First-principles data

hybrid DFT (HSE06) run on Mg5ZnO6 (P4/mmm, no. 123), Au on the Zn site (Au_Zn), 1 in 4 (remark: doubtful: the result may owe much to the strain of another method's geometry) finished: computed maximum gap around the Fermi energy = 1.575 eV
hybrid DFT (HSE06) run on PbSn2S3 (P-1, no. 2) finished: computed maximum gap around the Fermi energy = 1.481 eV, computed E_LUMO − E_HOMO = 1.481 eV
PBE0 run on Bi2CuO4 (P4/ncc), Pt substituting for Cu, 1 in 4 (remark: not the ground state) finished: computed maximum gap around the Fermi energy = 3.061 eV, computed E_LUMO − E_HOMO = 3.061 eV, total magnetic moment per cell = 3 μ_B, maximum local spin moment = 0.739 μ_B; vs experiment: undoped Bi2CuO4 (JCPDS 84-1969 phase, P4/ncc): band gap = 1.72 eV (powder, UV-vis diffuse reflectance)
PBE0 run on rock-salt GaN (Fm-3m), Co substituting for Ga, 12.5% Co finished: computed maximum gap around the Fermi energy = 2.276 eV, computed E_LUMO − E_HOMO = 2.276 eV; vs experiment: undoped GaN (2H, P63mc): band gap = 3.44 eV (direct)
DD-r2SCANH run on LaBi2O4I (P4/mmm, no. 123) finished: computed maximum gap around the Fermi energy = 2.419 eV, computed E_LUMO − E_HOMO = 2.419 eV
hybrid DFT (HSE06) run on Hf2PtSe3Te3, neutral Te vacancy (site 1 of 3) in a sheet, 27-atom cell finished: computed maximum gap around the Fermi energy = 1.169 eV, computed E_LUMO − E_HOMO = 1.169 eV
hybrid DFT (HSE06) run on monoclinic CaGe2O5, Re on the Ca site (Re_Ca), 16.7% Re finished: computed maximum gap around the Fermi energy = 1.994 eV, computed E_LUMO − E_HOMO = 0.703 eV, total magnetic moment per cell = 3 μ_B
M05 run on Cs2TeOF4 (Cmcm, no. 63), neutral O interstitial (O_i), 32-atom cell finished: computed maximum gap around the Fermi energy = 6.314 eV, computed E_LUMO − E_HOMO = 6.314 eV
vdW-DF3-opt1 run on In3Ga3Al2P8 (Pm) finished: computed maximum gap around the Fermi energy = 0.872 eV, computed E_LUMO − E_HOMO = 0.872 eV
r2SCAN+SOC run on ordered Rb0.5K0.5MgH3 (P4/mmm, no. 123), Na on the K site (Na_K), 1 in 4 finished: computed maximum gap around the Fermi energy = 3.086 eV, computed E_LUMO − E_HOMO = 3.086 eV
hybrid DFT (HSE06) run on 8H-SiC, Pb on the Si site (Pb_Si) (site 2 of 4), 12.5% Pb finished: computed maximum gap around the Fermi energy = 0.729 eV, computed E_LUMO − E_HOMO = 0.729 eV; vs experiment: undoped SiC (8H, P63mc): band gap = 2.86 eV (indirect, exciton gap)
CAM-B3LYP run on chalcopyrite ZnSnAs2 (I-42d, no. 122), vanadium on the Zn site, 1 in 8 (remark: doubtful: the moment doesn't fit the electron count, so bands are partly filled on this k-mesh) finished: computed maximum gap around the Fermi energy = 1.509 eV, computed E_LUMO − E_HOMO = 0.000 eV, total magnetic moment per cell = 2.75 μ_B, maximum local spin moment = 2.381 μ_B; vs experiment: undoped ZnSnAs2 (I-42d): band gap = 0.73 eV
TPSSh run on MgAl2O4 spinel (Fd-3m, no. 227), Fe on the Al site (Fe_Al), 1 in 16 finished: computed maximum gap around the Fermi energy = 1.711 eV, computed E_LUMO − E_HOMO = 1.711 eV, total magnetic moment per cell = 1 μ_B, maximum local spin moment = 1.027 μ_B
DFT (r2SCAN) run on ordered Ga0.5Al1.5BP3 (C2, no. 5), Se on the P site (Se_P) (next to 2 Al and 2 B), 1 in 18 finished: computed maximum gap around the Fermi energy = 0.886 eV, computed E_LUMO − E_HOMO = 0.000 eV
optPBE-vdW run on SnI2 (C2/m, no. 12), Te on the I site (Te_I) (site 2 of 3), 1 in 18 (remark: doubtful: the moment doesn't fit the electron count, so bands are partly filled on this k-mesh) finished: computed maximum gap around the Fermi energy = 1.157 eV, computed E_LUMO − E_HOMO = 0.000 eV; vs experiment: undoped SnI2 (C2/m): band gap = 2.4 eV
hybrid DFT (HSE06) run on Dion–Jacobson phase CsSr2Nb3O10 finished: computed maximum gap around the Fermi energy = 2.891 eV, computed E_LUMO − E_HOMO = 2.891 eV
CAM-B3LYP run on Ba3SeF3 (R-3, no. 148), Sb on the Se site (Sb_Se), 1 in 4 (remark: doubtful) finished: computed maximum gap around the Fermi energy = 2.633 eV
DFT (r2SCAN) run on GaAl5P5As (Pm, no. 6), Ge on the P site (Ge_P) (site 3 of 5), 1 in 10 finished: computed maximum gap around the Fermi energy = 0.958 eV, computed E_LUMO − E_HOMO = 0.000 eV
MS2 run on PbSnSSe (Cm, no. 8), Te on the Se site (Te_Se) (next to 2 Pb and 3 Sn), 1 in 6 finished: computed maximum gap around the Fermi energy = 0.795 eV, computed E_LUMO − E_HOMO = 0.795 eV
DD-r2SCANH run on ordered Cd0.25Zn0.75S0.75Se0.25 (Pmm2, no. 25), Te on the Se site (Te_Se), 1 in 4 finished: computed maximum gap around the Fermi energy = 2.775 eV, computed E_LUMO − E_HOMO = 2.775 eV
hybrid DFT (HSE06) run on BaCrS2 (P4/nmm, no. 129) finished: computed maximum gap around the Fermi energy = 1.818 eV, computed E_LUMO − E_HOMO = 1.818 eV, maximum local spin moment = 3.475 μ_B
hybrid DFT (HSE06) run on Pb2SSe (Cm), neutral H interstitial, 36-atom cell finished: computed maximum gap around the Fermi energy = 0.751 eV, computed E_LUMO − E_HOMO = 0.000 eV; vs experiment: undoped PbS0.5Se0.5 (alloy, Fm-3m): band gap = 0.33 eV (300 K)
r2SCAN+rVV10 run on Ra2ScCuO4 (P4/mmm, no. 123), Sn on the Sc site (Sn_Sc), 1 in 4 finished: computed maximum gap around the Fermi energy = 2.405 eV, computed E_LUMO − E_HOMO = 0.000 eV
M11 run on Rb2LaBiSe4 (P2/m, no. 10) finished: computed maximum gap around the Fermi energy = 6.803 eV, computed E_LUMO − E_HOMO = 6.803 eV
r2SCAN+D3(BJ)-ATM run on tetragonal SrMoO4, H on the O site (H_O), 2.5% H finished: computed maximum gap around the Fermi energy = 2.965 eV, computed E_LUMO − E_HOMO = 0.989 eV
HSE06+D3(BJ) run on rhombohedral As2Te3, Y on the Te site (Y_Te) (3-fold site), 1 in 21 finished: computed maximum gap around the Fermi energy = 0.653 eV, computed E_LUMO − E_HOMO = 0.000 eV; vs experiment: undoped As2Te3 (amorphous): optical gap = 0.82 eV (298 K, Tauc gap)
hybrid DFT (HSE06) run on Rb2Te5 (C2/m), neutral Rb vacancy, 28-atom cell finished: computed maximum gap around the Fermi energy = 1.029 eV, computed E_LUMO − E_HOMO = 0.000 eV
hybrid DFT (HSE06) run on WO3 (P-421m, no. 113) finished: computed maximum gap around the Fermi energy = 2.496 eV, computed E_LUMO − E_HOMO = 2.496 eV; vs experiment: WO3 (P21/c): band gap = 2.6 eV
GW (G0W0 from r2SCAN) run on tetragonal scheelite BiVO4 finished: computed maximum gap around the Fermi energy = 3.467 eV, computed E_LUMO − E_HOMO = 3.467 eV
hybrid DFT (HSE06) run on Pb3SSe2 (P-1, no. 2) finished: computed maximum gap around the Fermi energy = 0.826 eV, computed E_LUMO − E_HOMO = 0.826 eV
r2SCANh run on Na2SrO2 (P-3m1, no. 164), neutral vacancy on the Sr sublattice (V_Sr), 45-atom cell finished: computed maximum gap around the Fermi energy = 3.561 eV, computed E_LUMO − E_HOMO = 0.278 eV, total magnetic moment per cell = 2 μ_B, maximum local spin moment = 0.312 μ_B
DD-r2SCANH run on YSc4In2N7 (C2/m, no. 12), Lu on the Sc site (Lu_Sc) (site 1 of 2), 8.33% Lu finished: computed maximum gap around the Fermi energy = 2.025 eV, computed E_LUMO − E_HOMO = 2.025 eV